Calculated properties

| crystal | space group | system | method | remark | result | experiment |
|---|---|---|---|---|---|---|
| O$_2$Ti | P4$_2$/mnm, tetragonal | at the lattice parameters of SnO$_2$ | PBEsol | - | elastic stiffness constant C$_{33}$ 235.8 GPa; elastic stiffness constant C$_{44}$ 83.82 GPa; ν$_{VRH}$ 0.171; polycrystalline longitudinal sound velocity 7.188 km/s; transverse acoustic velocity v$_T$ in polycrystalline form 4.528 km/s; elastic-constant Debye temperature T$_D$ 644.2 K | unstrained O2Ti (P42/mnm): transverse speed of sound = 5.14 km/s (Voigt-Reuss-Hill average of measured elastic constants); unstrained O2Ti (rutile, P42/mnm): C33 = 484 GPa (single crystal, 293 K), C44 = 124 GPa (298 K), Poisson's ratio = 0.27 (isotropic average), longitudinal speed of sound = 9.15 km/s (polycrystal), Debye temperature = 758 K (single crystal, calorimetric, low-temperature limit, helium range) |
| CeInLi$_2$ | P4/mmm, tetragonal | - | PBEsol | - | softest optical mode frequency at q = 0 (negative if unstable) 52.18 cm⁻¹ | - |
| O$_2$Si | Cc, monoclinic | ε$_{biax}$ = +1.5% in the (001) plane | SCAN+rVV10 | - | effective mass of electrons 0.58 m_0 | O2Si (amorphous): electron mass = 0.5 m_e (film, tunnelling effective mass, thermally grown thin oxide, Fowler-Nordheim tunnelling) |
| C$_6$H$_6$N$_2$O$_4$S | Cc, monoclinic | shear strain of +2.25% between the [001] and [010] directions | r2SCAN+D3(BJ) | doubtful | effective mass of electrons 5.44 m_0 | - |
| Cd$_6$S$_2$SeTe$_3$ | Cm, monoclinic | ε$_{biax}$ = +1% in the (001) plane | MS2 | - | effective mass of electrons 0.09 m_0 | - |
| Al$_4$CdSb$_4$Se | R3m, rhombohedral | - | HSE06 | - | calculated E$_g$^dir 1.561 eV | - |
| As$_2$Bi$_3$La$_6$Sb | C2/m, monoclinic | ε$_{biax}$ = -2% in the (010) plane | r2SCAN | - | maximum first-shell bond length around bismuth 3.317 Å; lattice strain perpendicular to the (010) planes 1.487 % | - |
| FeO$_4$S | C2/c, monoclinic | at the lattice parameters of CuSO$_4$ | PBEsol | - | largest atomic spin magnetic moment 3.572 μB | unstrained FeO4S (CrVO4 type, Cmcm): ordered moment = 4.1 μB (for Fe) |
| Cr2Ir | Fd-3m | +1% biaxial strain in the (001) plane, other dimensions held | PET-OMAD-S (machine-learned potential) | - | strain energy 4.588 meV per atom; avg. in-plane stress (+ = tension) 6.025 GPa | - |
| C$_6$H$_6$B$_2$F$_2$O$_4$ | P$\bar{1}$, triclinic | - | HSE06+D3 | - | calculated E$_g$ 4.13 eV | - |
| AsC$_2$InV$_4$ | P$\bar{6}$m2, hexagonal | - | HSE06 | - | volume 12.2 Å^3/atom | - |
| chalcopyrite AgInS2 | I-42d | - | HSE06 | - | calculated E$_g$ 1.55 eV | band gap = 1.91 eV (chalcopyrite, 300 K, direct, unpolarised light, photoconductivity) |
| La4RhCu3 | Pmm2 | - | HSE06 | - | density of states within about 0.2 eV of the Fermi energy 0.688 states/eV per atom; Voigt–Reuss–Hill shear modulus 13.97 GPa; Hill-averaged Young's modulus 38.50 GPa; ν$_{VRH}$ 0.379; polycrystalline longitudinal sound velocity 3.203 km/s; transverse acoustic velocity v$_T$ in polycrystalline form 1.416 km/s | - |
| O$_6$Pd$_2$SeTe | Cm, monoclinic | ε_[010] = -1%, uniaxial | rVV10 | - | strain energy 0.474 meV per atom; uniaxial normal stress (compression negative) -1.011 GPa | - |
| AuO$_2$Y | P6$_3$/mmc, hexagonal | ε_[11$\bar{2}$0] = -1.5%, uniaxial | PBEsol | - | softest optical mode frequency at q = 0 (negative if unstable) 23.75 cm⁻¹; average high-frequency dielectric constant 5.743; directionally averaged long-wavelength refractive index 2.396 | - |
| ordered Al$_{1.5}$Ga$_{0.5}$Se$_3$ | Cm, monoclinic | ε$_{biax}$ = +3% in the (001) plane | LDA | - | effective mass of electrons 0.25 m_0 | - |
| Al$_4$AuNi | P3m1, trigonal | - | HSE06 | - | calculated E$_g$ 0.00 eV | - |
| GePdSiY | Cmcm, orthorhombic | - | r2SCAN-L | doubtful: it includes the strain energy of another functional's geometry | E$_{form}$ -0.71 eV per atom | - |
| In$_3$S$_4$ | C2/m, monoclinic | at the lattice parameters of Bi$_3$S$_4$ | SCAN+rVV10 | - | density of states within about 0.2 eV of the Fermi energy 0.174 states/eV per atom | - |
| GaN$_2$Y | P3m1, trigonal | at the lattice parameters of InGaN$_2$ | HSE06@PBE | - | calculated E$_g$^dir 3.033 eV | - |
| CoP$_2$U | I4/mmm, tetragonal | - | PBEsol | - | volume 15.0 Å^3/atom | - |
| AgSnY | P6$_3$mc, hexagonal | ε$_{biax}$ = +1.2% in the (0001) plane | r2SCAN | - | volume 24.2 Å^3/atom | - |
| ordered NaSbSe$_{0.5}$S$_{1.5}$ | Pm, monoclinic | - | HSE12 | - | calculated E$_g$ 1.73 eV | - |
| H$_7$K$_3$Si | P4/mbm, tetragonal | - | vdW-DF | doubtful: it includes the strain energy of another functional's geometry | E$_{form}$ -0.32 eV per atom | - |